Computed values

MS0 predicts that CoAu7Si2 (I4/mmm) (remark: doubtful: the run may have ended in a false, metastable or unconverged electronic or spin state) has a magnetic moment per atom of 0.2 Bohr magnetons per atom.

HSE gives Cs3NaTe4 (Immm) (-0.8% uniaxial strain along [001]) a largest Cs–ligand distance in the first coordination shell of 4.425 Å and a strain averaged over the two transverse directions of 0.256 %.

MACE-MPA-0 (machine-learned potential) predicts that PtNi3Ge4 (No. 6) has an average volume per atom of 15 Å^3/atom.

GGA-PBEsol gives ScGa2Al2 (No. 139) (remark: doubtful: two programs disagree under PBEsol) an average volume per atom of 18 Å^3/atom.

r2SCAN+rVV10 predicts that Zr3TiV2Ge4 (No. 38) has an average volume per atom of 17 Å^3/atom.

r²SCAN gives GaAlBAs3 (Cm) a theoretical E_gap of 0.9 eV.

GGA-PBEsol gives PdCo3B2 (No. 42) an average volume per atom of 9 Å^3/atom.

r2SCAN+D3(BJ) gives AgF3 (No. 12) (remark: doubtful: a missing or small moment may come from starting with too little spin, or none) a R at 589 nm of 24.23 %, a n at 589 nm of 2.651, a k at 589 nm of 0.815, a n at 193 nm of 0.878 and a k at 193 nm of 0.068.

SevenNet-l3i5 (machine-learned potential) predicts that Sr6IrO (No. 162) has a bulk modulus of 27 GPa.

BEEF-vdW predicts that TiW2TaSi4 (Pmm2) (remark: doubtful: it includes the strain energy of another functional's geometry) has an E_form of -0.2 eV/atom.

PBEsol+DMFT predicts that V2FeGaN (P4/mmm) has a largest lasting magnetic moment of any d shell in the paramagnetic regime of 1.210 μ_B, a largest instantaneous d-electron local moment of 2.054 μ_B and a quasiparticle mass renormalisation of 2.290.

r²SCAN gives Pb3GeSe4 (No. 139) (with the lattice vectors of Pb3SnSe4) a strong-absorption onset (α = 10 μm⁻¹) of 1.419 eV, a R at 589 nm of 54.75 %, a n at 589 nm of 5.732, a k at 589 nm of 2.312, a n at 193 nm of 0.772 and a k at 193 nm of 1.331.

HSE predicts that Ag2CuPO4 (No. 1) (+1.6% [001] uniaxial strain) has an average volume per atom of 13 Å^3/atom.

rev-vdW-DF2 predicts that H4CuO2F2 (No. 12) has a strong-absorption onset (α = 10 μm⁻¹) of 3.940 eV, a R at 589 nm of 6.139 %, a n at 589 nm of 1.659, a k at 589 nm of 0.015, a n at 193 nm of 1.640 and a k at 193 nm of 0.203. In experiments on H4CuO2F2 (C2/m), the refractive index is 1.54 (at 589 nm, greatest principal value).

vdW-DF-C09 predicts that GaAl4P5 (No. 119) (with the lattice vectors of GaAl4As5) (remark: doubtful) has an electron effective mass m* of 0.35 mₑ.

DFT-LDA gives a 2D slab of In3GaTe4 (uniaxial Δa/a0 = +1.5%, with a the shortest lattice vector) a hole eff. mass (directional harmonic avg.) of 2.584 mₑ.

BEEF-vdW predicts that InGeTe2 (No. 227) has a DOS within ~0.4 eV of EF of 0.407 states/eV per atom.

PET-OMat-S (machine-learned potential) gives Pb2MgSn2Se5 (No. 166) (remark: without LO-TO splitting) a top zone-centre optical mode of 225 1/cm.

PET-OMat-S (machine-learned potential) predicts that Sr2Rh2Fe (No. 71) (remark: not the ground state) has a lowest Γ-point phonon frequency excluding acoustic modes (imaginary reported as negative) of 91.17 1/cm.

PBEsol+SOC gives ErPdAs (F-43m) (on the lattice of ErPdSb) a DOS within ~0.2 eV of EF of 2.586 states/eV per atom, a highest spin magnetic moment among all atomic sites of 2.455 μ_B and a maximum absolute local orbital moment of 3.394 μ_B.

PET-OMat-S+D3(BJ) (machine-learned potential) predicts that TiMnRhGe (No. 216) has a bulk modulus of 217 GPa.

DFT-LDA predicts that Ti3MoRu2 (No. 123) has a theoretical E_gap of 0.0 eV.

r2SCAN+rVV10 predicts that TaW3Se8 (No. 187) (+1.6% (0001) biaxial strain) has an average volume per atom of 22 Å^3/atom.

HSE gives K2TiBr4I2 (C2/m) (at 1.5 GPa) a largest I–ligand distance in the first coordination shell of 2.747 Å and a ΔV/V of -11.18 %.

r2SCAN+D3(BJ) gives C17H22O5S (No. 1) (under 1.5 GPa) (remark: doubtful: the cell isn't fully relaxed) an average volume per atom of 8 Å^3/atom. In the lab, C17H22O5S (P1) at ambient pressure shows a volume of 9.11 Å³/atom (100 K, diffraction).

MACE-MPA-0 (machine-learned potential) predicts that cubic antiperovskite Ca3GeO (Pm-3m) has a bulk modulus of 61 GPa.

GGA-PBEsol gives Ta3Co2 (No. 139) a bulk modulus of 223 GPa.

DFT-LDA gives OsS2Br12 (No. 12) a highest spin magnetic moment among all atomic sites of 1.257 μ_B.

r²SCAN gives BaYPb (No. 139) a DOS within ~0.2 eV of EF of 0.327 states/eV per atom.

HSE gives Cs2PdF3Br (No. 38) a theoretical smallest direct gap of 3.450 eV.

DFT-LDA gives Sn3Si3C4Ge2 (Cm) (remark: doubtful: it includes the strain energy of another functional's geometry) an E_form of 0.6 eV/atom.

PET-OMat-S (machine-learned potential) predicts that MgHgSi2P4 (No. 82) has an E_form of -0.3 eV/atom.